DFT results

M-type lutetium orthotantalate (C2/c, #15), under an applied pressure of 5 GPa | r2SCAN | calculated smallest direct gap 4.651 eV
zinc-blende cadmium(II) telluride (F-43m, #216), (110) in-plane biaxial strain of -1% | B3LYP | calculated smallest direct gap 1.899 eV [expt.: unstrained CdTe (zinc blende, F-43m): band gap = 1.5 eV]
rutile hafnium(IV) oxide, (001) in-plane biaxial strain of +1% | LAK | calculated smallest direct gap 4.507 eV [expt.: unstrained HfO2 (phase not stated): smallest direct gap = 5.9 eV]
BST 50/50 (BaSrTi2O6) (P4/mmm, #123) | HSEsol | calculated smallest direct gap 3.151 eV [expt.: BaSrTi2O6 (alloy, Pm-3m): smallest direct gap = 3.96 eV (film, optical transmittance)]
tetragonal lead(II) titanate, (110) in-plane biaxial strain of -2% | HSE06 | calculated smallest direct gap 3.529 eV
AlBN2 (P-6m2, #187), under an applied pressure of 1.5 GPa | PBE+D3(BJ) | calculated smallest direct gap 2.230 eV
BaSrHf2O6 (P4/mmm), +0.8% biaxial strain in the (110) plane | PBE0@PBE | calculated smallest direct gap 6.337 eV
Ba2ZrHfO6 (Fm-3m, #225) | PBE+rVV10L | calculated smallest direct gap 3.376 eV
PbSiC2 (P3m1, #156), (10-10) biaxial strain, ε_∥ = -1.5%, ε_⊥ = 0 | GW (G₀W₀@PBE) | calculated smallest direct gap 1.338 eV
InGa3Al2N6 (P3m1, #156) | PBE | calculated smallest direct gap 1.093 eV
W3MoO12 (Pmm2), +0.8% uniaxial strain along [010] | PBE0@PBE | calculated smallest direct gap 2.603 eV
SnHfSi2O8 (P3m1) | PBE | calculated smallest direct gap 2.960 eV
magnesium monoxide (MgO) (P4_2/mnm, #136), at the lattice parameters of ZnO | LDA | calculated smallest direct gap 3.586 eV [expt.: unstrained MgO (rock salt, Fm-3m): band gap = 7.7 eV]
LaScTa2S8 (Cm, #8) | r2SCAN+rVV10 | calculated smallest direct gap 1.092 eV
aluminium arsenide (AlAs) (P6_3mc, #186), at the lattice parameters of AlP | HSE06@PBE | calculated smallest direct gap 2.901 eV [expt.: unstrained AlAs (zincblende, F-43m): smallest direct gap = 3.03 eV (300 K, excitonic gap, photoluminescence)]
α-molybdenum(IV) telluride, +2% uniaxial strain parallel to [11-20] | GW (G₀W₀@LDA) | calculated smallest direct gap 1.189 eV [expt.: MoTe2 (P63/mmc): smallest direct gap = 1.06 eV (roughly, as the A exciton's energy, at an unstated temperature, by spectroscopic ellipsometry, on exfoliated multilayer flakes)]
TiGeSiN4 (Cm, #8), at the lattice parameters of SnGeSiN4 | PBE | calculated smallest direct gap 0.237 eV
Cd2SeTe (P-4m2, #115) | LDA (VWN) (remark: doubtful: the gap is so narrow that the bands may be crossed or inverted) | calculated smallest direct gap 0.140 eV
BiSb3S6, 2D form | PBE | calculated smallest direct gap 1.341 eV
Ba2SnTiO6 (P4/mmm, #123), (110) in-plane biaxial strain of +1% | PBE | calculated smallest direct gap 1.708 eV
MgSnO2 (P4/nmm, #129) | rev-vdW-DF2 | calculated smallest direct gap 1.848 eV
GeSi2O6 (C2, #5), +1.5% uniaxial strain parallel to [001] | HSE06@PBE | calculated smallest direct gap 6.656 eV
GST-124 (GeSb2Te4), 2D form | r2SCAN | calculated smallest direct gap 0.921 eV
Cs4SnS4 (P-43m, #215), (001) in-plane biaxial strain of +1.2% | HSE06@PBE | calculated smallest direct gap 3.432 eV